Simulation summary

formula	symmetry	system	method	remark	result	measured
Sr3Rh2	P4/mbm	-	DFT (r2SCAN)	-	atomic volume 28.7 Å3/atom	-
TbPt3H	R3m	-	DFT (r2SCAN)	-	shear modulus of elasticity 68 GPa; Young's modulus of elasticity 182 GPa	-
PbBa3Se4	#221	-	r2SCAN+rVV10	-	shear modulus of elasticity 23 GPa; Young's modulus of elasticity 59 GPa	-
Al4MgN4	#166	-	DFT (r2SCAN)	-	bulk modulus K 171 GPa	-
IrSc6O12	#148	-	DFT (r2SCAN)	the magnetic order is undecided	net magnetic moment μ 0.16 μB/atom	-
Ba3Sc2Cr2As2O5	I4/mmm	-	DFT (r2SCAN)	-	bulk modulus K 85 GPa	-
MoO2	I4/m	-	DFT (r2SCAN)	-	net magnetic moment μ 0.00 μB/atom	-
Mn7Y8TlO24	#2	-	r2SCAN+U	-	maximum atomic magnetic moment μ_max 3.40 μ_B; μ_0M 0.70 T; FM stabilisation energy against the most favourable competing order 5 meV per magnetic atom	-
X1-lanthanum oxyorthosilicate	-	-	DFT (r2SCAN)	-	ε_s 14.6	-
pyrochlore-type scandium disilicate	-	(1 1 0) slab	DFT (r2SCAN)	-	E_surf 1.36 J m-2	-
KBa3Ga5Se10Cl2	P1	-	an estimate of Ce³⁺'s light (r2SCAN+U ΔSCF and a learned potential's force constants)	-	estimated Ce³⁺ Stokes shift 0.21 eV; estimated FWHM of each of the two Ce³⁺ emission bands at 300 K 174 meV	-
Pt4SmBa	#216	pair: Ba Sm	a learned potential, in random cells that it relaxed and DFT didn't	-	MLIP ordering energy (MLIP-relaxed cells, no DFT relaxation) -39 meV atom⁻¹	-
GaCuOS	#14	-	hybrid DFT (HSE06)	-	calculated energy band gap 1.16 eV	-
TaMo7Ge4Si12	P4/mmm	interstitial H	DFT (r2SCAN)	-	interstitial hydrogen binding energy -1.01 eV; ΔV_rel(H_i) 3.3 Å^3; change in total magnetic moment of the cell on adding one H atom 0.00 μ_B	-
BeZnCd2Te4	#7	(0 1 0) slab	DFT (PBEsol)	-	E_surf 0.28 J m-2	-
Ti3Sc2Ca3O12	#230	-	DFT (r2SCAN)	-	net magnetic moment μ 0.00 μB/atom	-
Ta7BiSr12O32	#1	-	G0W0 with spin-orbit coupling	-	calculated energy band gap 4.33 eV	-
CO2Te2F12	#12	(0 6 1) slab	r2SCAN+rVV10	-	E_surf 0.12 J m-2	-
Ac3O4	#164	(01-13) slab	DFT (PBEsol)	-	workfunction 1.98 eV	-
NiZnBa2O5	#38	-	DFT (r2SCAN)	-	atomic volume 14.6 Å3/atom	-
Fe2IrAl2	I4/mmm	(103) surface	DFT (r2SCAN)	-	workfunction 4.35 eV	-
β-YF3-type lutetium fluoride	-	(0 1 0) slab	DFT (r2SCAN)	-	valence band maximum below the vacuum level 9.40 eV	-
Rh3KO6	#176	-	DFT (r2SCAN)	-	bulk modulus K 59 GPa	-
Al3Ir4CsGe	#129	-	r2SCAN+rVV10	-	calculated energy band gap 0.00 eV	-
NaPrTe2	I4/mcm	-	hybrid DFT (HSE06)	4f levels left out	calculated smallest direct gap 0.67 eV; calculated band gap including spin-orbit coupling 0.45 eV	-
Ti5In2O11	#2	-	r2SCAN+U+rVV10	-	calculated energy band gap 1.52 eV	-
Be9C3N2	P2/m	-	DFT (r2SCAN)	-	crystal density 2.54 g/cm^3; formation energy with respect to competing phases 44 meV atom⁻¹; cohesive energy E_c 5.33 eV/atom	-
BiAl7Ni10	#139	-	DFT (r2SCAN)	-	atomic volume 12.9 Å3/atom	-
Hg3Te2Se	#5	-	r2SCAN+rVV10	-	atomic volume 29.4 Å3/atom	-
FeNaKRbF6	#216	-	r2SCAN+U	-	bulk modulus K 49 GPa	-
Hf5CN4	#166	-	hybrid DFT (HSE06)	-	calculated energy band gap 0.00 eV	-
zinc sulfide (ZnS)	#181	-	DFT (r2SCAN)	-	enthalpy of formation -0.80 eV/atom	ZnS (F-43m): formation enthalpy -206.1 kJ/mol